monoclinic Sc5MgSi (C2/c)
functional: r2SCAN
volume: 23 Å³/atom

monoclinic SnGeS3(1 1 1) surface (C2/m)
functional: r²SCAN+rVV10
surface energy γ: 0.1 J/m^2

cubic AgGaSn7 (P-43m)
functional: r²SCAN+rVV10
heat of formation: 0.1 eV per atom

trigonal TaSiO4 (P3)
functional: r2SCAN
density: 5.37 g/cm³
formation energy with respect to competing phases: 64 meV atom⁻¹
cohesion energy: 6.91 eV per atom

trigonal Sc3TiMnP5 (P-3m1)
functional: r²SCAN+rVV10
largest local moment: 3.63 μ_B
spontaneous magnetization: 0.00 T
magnitude of the spin polarisation P at the Fermi energy: 0.00 %
energy by which FM order is favored over the best competing order: -8.9 meV per magnetic atom

orthorhombic BaCu2O3 (Pnma)
functional: r²SCAN+U
B_0: 75 GPa

Y2GaP3 (P3m1)
functional: r²SCAN+rVV10
remark: the magnetic order is undecided
magnetic moment per atom: 0.0 Bohr magnetons per atom

NaMn2O4 (Pnma)
functional: r²SCAN+U
heat of formation: -2.0 eV per atom

HfFe3As4 (Pm)
functional: r2SCAN
heat of formation: -0.3 eV per atom

BaHf(BO3)2 (R-3c)
functional: DD-r²SCANH with spin-orbit coupling
E_g^dir − E_g (DD-r2SCANH): 0.00 eV

monoclinic Sc3O5 (Pc)
functional: r2SCAN
calculated band gap: 4.0 eV

monoclinic BaTiS3 (Cc), gap: own, wavelength: 589, thickness: 500
functional: r²SCAN with independent particles and r²SCANh's gap
difference in optical absorption threshold between polarizations: 0.15 eV
linear absorption coefficient at a wavelength of 589 nm: 18.98 per μm
maximum theoretical power conversion efficiency (PCE) of a solar absorber layer 500 nm thick: 23.0 %
high-frequency dielectric constant ε_∞ in the independent-particle approximation: 7.95

KPbP (P63mc)
functional: HSE06
calculated band gap: 0.9 eV

Sc2Te3 (Pbcn), no spin
functional: r²SCAN+rVV10
volume: 30 Å³/atom
measured: Sc2Te3 (Fddd): volume = 29.41 Å³/atom (298 K, diffraction)

monoclinic Na2AlO(BO3) (P2_1/c)
functional: r2SCAN
magnetic moment per atom: 0.0 Bohr magnetons per atom

Sc24Ru12Cd5Zn7 (P4mm)
functional: r²SCAN+rVV10
B_0: 110 GPa

Y2Be2ZrO7 (P-421m)
functional: r2SCAN
magnetic moment per atom: 0.0 Bohr magnetons per atom

Pd3Au5 (P-6m2)
functional: a learned potential, Reuss's bound at 300 K, on a structure that the potential relaxed and DFT didn't
MLIP-predicted bulk modulus (Reuss average) at 300 K: 175.2 GPa

Bi2IrO5 (Pc)
functional: r²SCAN+rVV10
heat of formation: -1.1 eV per atom

monoclinic Cd2VSbO6 (P2_1/c)
functional: r²SCAN+U
calculated lowest direct bandgap: 0.93 eV

rhombohedral Fe3Rh5Si2 (R-3m)
functional: r2SCAN
density: 9.46 g/cm³
formation energy with respect to competing phases: 67 meV atom⁻¹
cohesion energy: 5.52 eV per atom
DOS at the Fermi level: 0.82 per eV per atom

monoclinic Tl2HgCd3Te5 (Cm)
functional: r²SCAN+rVV10
volume: 34 Å³/atom

hexagonal GdSc3O6 (P6_3/m)
functional: r2SCAN
heat of formation: -3.8 eV per atom

Ti3Mn3Sn2 (Pn-3m), double counting: fixed, bands: r2scan, kelvin: 600
functional: r²SCAN+DMFT at 600 K with a fixed double counting, paramagnetic
DMFT bandgap E_g in the PM phase: 0.0 eV
long-time local moment from DMFT: 1.91 μ_B
instantaneous on-site magnetic moment m_inst (DMFT): 2.68 μ_B